Calculated properties

[PBE+D3(BJ)] SnNbS2Se2 in P3m1: E_f = -0.57 eV atom⁻¹
[MACE-MPA-0 (machine-learned potential)] HfCr2CN2 in P3m1, #156: E_f = -0.66 eV atom⁻¹
[PW91] CoCuAl4 in P4/mmm (remark: doubtful: it includes the strain energy of another functional's geometry): E_f = -0.24 eV atom⁻¹
[LDA] Au4CuAl5 in P-6m2: E_f = -0.22 eV atom⁻¹
[MACE-MPA-0 (machine-learned potential)] CrHfC2 in P4/mmm, #123 (remark: not the ground state): E_f = -0.26 eV atom⁻¹
[r2SCAN] SnMg2SiO6 in Cm, #8: E_f = -2.56 eV atom⁻¹
[optB88-vdW] RuNb2N3 in P-62m (remark: doubtful: it includes the strain energy of another functional's geometry): E_f = -0.62 eV atom⁻¹
[rSCAN] SbGaP2 in P3m1, #156 (remark: doubtful: it includes the strain energy of another functional's geometry): E_f = -0.01 eV atom⁻¹
[SevenNet-l3i5 (machine-learned potential)] AlZr2HfN4 in Pmm2, #25: E_f = -1.47 eV atom⁻¹
[rev-vdW-DF2] GeSnSeTe in P-6m2: E_f = -0.15 eV atom⁻¹
[r2SCAN] PtSSe in P6_3mc, #186 (remark: doubtful: it includes the strain energy of another functional's geometry): E_f = 0.11 eV atom⁻¹
[LDA] CuC6 in P6/mmm, #191: E_f = 0.44 eV atom⁻¹
[PBEsol] Ga3In2NAs4 in R3m, #160: E_f = -0.06 eV atom⁻¹
[PBEsol] Ta5ZrC6 in P2/m, #10: E_f = -0.73 eV atom⁻¹
[PBE] YCs2AsSe in P-6m2, #187 (remark: doubtful: it includes the strain energy of another functional's geometry): E_f = -0.65 eV atom⁻¹
[PBEsol] Sc2YLaO6 in R32, #155 (remark: doubtful: it includes the strain energy of another functional's geometry): E_f = -3.56 eV atom⁻¹
[r2SCAN] ThRu2Ge2 in I4/mmm: E_f = -0.75 eV atom⁻¹
[r2SCAN+rVV10] Al3ScLa2O9 in P-3m1, #164 (remark: doubtful: it includes the strain energy of another functional's geometry): E_f = -3.58 eV atom⁻¹
[r2SCAN] CuCdGeSiO6 in R3, #146: E_f = -1.76 eV atom⁻¹
[MACE-MPA-0 (machine-learned potential)] Ru3CoSi8 in Cmmm, #65 (remark: doubtful: it relaxed to a cell whose proportions differ from the given one's by over 8%): E_f = -0.36 eV atom⁻¹
[LDA] PtTiS4 in C2/m, #12 (remark: doubtful: it includes the strain energy of another functional's geometry): E_f = -1.01 eV atom⁻¹
[PET-OMat-S (machine-learned potential)] Co2PdAuGe4 in Pm, #6: E_f = -0.14 eV atom⁻¹
[PW91] Ti2TaC2Si in P63mc (remark: doubtful: it includes the strain energy of another functional's geometry): E_f = -0.84 eV atom⁻¹
[AM05] Ga2MgLiGe2 in P3m1, #156: E_f = -0.15 eV atom⁻¹
[SevenNet-l3i5 (machine-learned potential)] Ba2ZrSnO6 in P4/mmm: E_f = -2.73 eV atom⁻¹
[MACE-MPA-0 (machine-learned potential)] Mo2W3HfN6 in P-3m1, #164: E_f = -0.43 eV atom⁻¹
[revPBE] rock-salt ZrO in Fm-3m, #225: E_f = -2.10 eV atom⁻¹
[LDA] Y4LaN5 in R-3m, #166: E_f = -1.92 eV atom⁻¹
[rSCAN] TiO2 in P3121 (remark: doubtful: it includes the strain energy of another functional's geometry): E_f = -3.20 eV atom⁻¹; vs measured: TiO2 (P42/mnm): formation enthalpy -943.9 kJ/mol (298 K, CODATA review of thermochemical data)
[revPBE] Zn2PI in P-6m2, #187: E_f = -0.05 eV atom⁻¹
[PBE] ordered CdSe0.5Te0.5 in P-4m2, #115: E_f = -0.53 eV atom⁻¹
[PBEsol] GeSi6C7 in R3m, #160 (remark: doubtful: it includes the strain energy of another functional's geometry): E_f = -0.17 eV atom⁻¹